DFT results

According to r²SCAN, a freestanding sheet of ordered PbGeS0.5SeTe0.5 (remark: doubtful) has an ionization energy of 4.53 eV.
According to r²SCAN, the (10-10) face of cinnabar mercury telluride (17.8 Å film) has an ionization energy of 5.19 eV. When HgTe (F-43m) is measured, the ionisation energy is 5.5 eV (photoelectric threshold).
At the GGA-PBEsol level, In2BaSiGe (I4mm, #107) shows a lattice constant a of 4.594 Å and a lattice constant c of 12.00 Å.
According to r²SCAN, the (100) face of cobalt nickel silicide Co2NiSi6 (I4/mmm, #139) (3.8 Å film) (remark: doubtful) has a density of states within about 0.2 eV of the Fermi level of 0.478 states/eV per atom.
According to r²SCAN, a P_C center (site 2 of 2) in zirconium aluminum carbide Zr5Al2C3 (C2/m, #12) (1 in 9) has a density of states within about 0.4 eV of the Fermi level of 0.330 states/eV per atom.
At the PBEsol+D3(BJ) level, the (110) face of rock salt cesium chloride (Fm-3m, #225) (4.9 Å film) shows an ionization energy of 5.56 eV. In the lab, CsCl (Pm-3m) shows an ionisation energy of 7.71 eV (photoelectric threshold).
At the GGA-PBEsol level, the (10-10) surface of ScInN2 (R-3m) (3.7 Å film) shows a surface energy of 1.77 J/m².
According to MACE-MPA-0 (machine-learned potential), a neutral O interstitial in K2TaNbO6 (Fm-3m) (30-atom cell, from the pure elements) has a formation energy of 3.85 eV.
At the PET-MAD-S 1.6 (machine-learned potential) level, zinc silicon nitride (P21/c, #14) shows an elastic Debye temperature of 667.6 K.
At the GGA-PBE level, an As_Si center (next to 1 Ge, 4 Si, 3 V and 2 W) in W3VGe2Si6 (C2/m, #12) (1 in 18) shows a density of states within about 0.4 eV of the Fermi level of 0.244 states/eV per atom.
At the GGA-PBE level, a neutral O vacancy (2-fold site) in beta-Mn2V2O7 (C2/m) (33-atom cell) shows a mean outward shift of the defect site's first shell of neighbours of 0.440 Å and a largest shift of a host atom of 0.444 Å.
At the PET-OMat-S (machine-learned potential) level, the (0001) face of potassium phosphide (P63/mmc, #194) (10.1 Å film) shows a surface energy of 0.19 J/m².
According to GGA-PBEsol, GaAl3As2SbP (Pm) has a lattice constant a of 7.025 Å, a lattice constant b of 4.057 Å and a lattice constant c of 7.032 Å.
At the r2SCAN+D3(BJ) level, ordered W0.75Mo0.25Te2 (Pmm2, #25) shows a lattice constant a of 3.537 Å, a lattice constant b of 14.12 Å and a lattice constant c of 6.126 Å.
According to GGA-PBE, Al2Ru (Fm-3m) has a density of states within about 0.2 eV of the Fermi level of 0.399 states/eV per atom and a mean Fermi velocity of 7.829 10⁵ m/s.
At the HSEsol level, niobium diarsenide (C2/m, #12) (remark: doubtful: the gap is so narrow that the bands may be crossed or inverted) shows a calculated band gap of 0.14 eV. Experiment gives NbAs2 (C2/m) a band gap of 0 eV (a metal, no gap).